LiZr$_3$SbTe$_3$ in P2$_1$/m was studied in r2SCAN+rVV10, where its atomic volume equals 26.9 Å³ per atom. Within r2SCAN, AgCuSe in P4/nmm is found to have an atomic volume of 17.6 Å³ per atom. As measured, AgCuSe (Pmmn) has a volume of 17.57 Å³/atom (diffraction). ordered Ba$_{0.25}$Ca$_{0.75}$ZrO$_3$ in Im-3 was studied in r2SCAN, where its atomic volume equals 13.5 Å³ per atom. Within r2SCAN, Hf$_6$CoAl$_2$ in P-62m is found to have an atomic volume of 19.4 Å³ per atom.